Computed values

When AlP (F-43m) is measured, the band gap is 2.45 eV (zincblende, 298 K, indirect). DFT (r2SCAN) predicts that zinc-blende AlP has a theoretical E_gap of 1.9 eV.
When NaBr (rock-salt, Fm-3m) at ambient pressure is measured, the band gap is 7.5 eV (approximate). DFT (PBEsol) gives rock-salt NaBr [Fm-3m] (at 2 GPa) a theoretical E_gap of 4.3 eV.
DFT (PBEsol) predicts that Sc2PC2 [I4/mmm, tetragonal] (at the lattice parameters of Sc2BC2) has a theoretical E_gap of 0.0 eV.
HSE06@PBE predicts that SrGaGeH [P3m1, trigonal] has a theoretical E_gap of 1.1 eV.
DFT (PBEsol) predicts that niobium zirconium ruthenium carbide (NbZrRuC) [P-6m2, hexagonal] has a theoretical E_gap of 0.0 eV.
Measurements on InSb (F-43m) at ambient pressure find a band gap of 0.17 eV (298 K, direct). DFT-LDA predicts that indium antimonide (InSb) (pressure: 4 GPa) has a theoretical E_gap of 0.0 eV.
HSE06@PBE predicts that SnBr4 [I4/mmm] has a theoretical E_gap of 1.1 eV.
hybrid DFT (HSE06) predicts that perovskite KMgH3 (uniaxial strain ε = -0.75% along [111]) has a theoretical E_gap of 3.6 eV.
Experiment gives CdS (P63mc) a band gap of 2.42 eV (hexagonal). DFT (PBEsol) predicts that wurtzite CdS has a theoretical E_gap of 1.1 eV.
WC predicts that GaBPSb [P3m1, trigonal] ((0001) in-plane biaxial strain of +1%) has a theoretical E_gap of 0.6 eV.
Experimentally, ZrNiSn (F-43m) has a band gap of 0.66 eV (half-Heusler, single crystal, ARPES). PW91 gives half-Heusler ZrNiSn [F-43m, cubic] a theoretical E_gap of 0.5 eV.
HSE06@PBE gives Al4P3As [P-4m2] a theoretical E_gap of 2.1 eV.
GW (G0W0 from PBE) predicts that antifluorite Na2Se [Fm-3m, cubic] (+3% equibiaxial strain in (001), other strain components zero) has a theoretical E_gap of 3.4 eV.
Experiment gives unstrained CsBr (Pm-3m) a band gap of 7.3 eV. DFT (r2SCAN) predicts that cesium bromide (CsBr) [Fm-3m, cubic] (at the lattice parameters of CsI) has a theoretical E_gap of 4.5 eV.
When unstrained HfPd2Al (L2_1, Fm-3m) is measured, the band gap is 0 eV (a metal, no gap). DFT (r2SCAN) gives the Hf-Pd-Al compound HfPd2Al [Fm-3m, cubic] (at the lattice parameters of HfCu2Al) a theoretical E_gap of 0.0 eV.
vdW-DF-cx predicts that SnSi3 [P3m1] (-1.6% biaxial strain in the (0001) plane) has a theoretical E_gap of 0.0 eV.
Experiment gives unstrained PbS (Fm-3m) a band gap of 0.41 eV (direct). DFT (PBEsol) gives galena (PbS) [Fm-3m, cubic] ((001) in-plane biaxial strain of +1.2%) a theoretical E_gap of 0.3 eV.
Measurements on Ga2AlN3 (alloy, P63mc) find a band gap of 4.09 eV (film, photoluminescence peak). HSE06@PBE predicts that Ga2AlN3 [I-4m2] has a theoretical E_gap of 3.8 eV.
DFT (PBEsol) gives VNbCN [Pmm2, orthorhombic] (at the lattice parameters of TaNbCN) a theoretical E_gap of 0.0 eV.
As measured, unstrained RuO2 (rutile, P42/mnm) has a band gap of 0 eV (metallic, no gap). DFT (r2SCAN) gives rutile-type RuO2 ((001) in-plane biaxial strain of +2%) a theoretical E_gap of 0.0 eV.
DFT (PBE) gives ordered Cs0.25Li0.75F [Pm-3m, cubic] a theoretical E_gap of 3.5 eV.
DFT (PBE) predicts that PbFCl-type PbFBr (at the lattice parameters of PbFCl) has a theoretical E_gap of 2.7 eV.
vdW-DF-cx gives antifluorite Li2Se [Fm-3m, cubic] (pressure: 6 GPa) a theoretical E_gap of 2.8 eV.
As measured, MgZn2O3 (alloy, P63mc) has a band gap of 3.99 eV (film, optical transmission). HSE06@PBE predicts that magnesium zinc oxide (MgZn2O3) [I-4m2, tetragonal] ((100) in-plane biaxial strain of +2%) has a theoretical E_gap of 3.1 eV.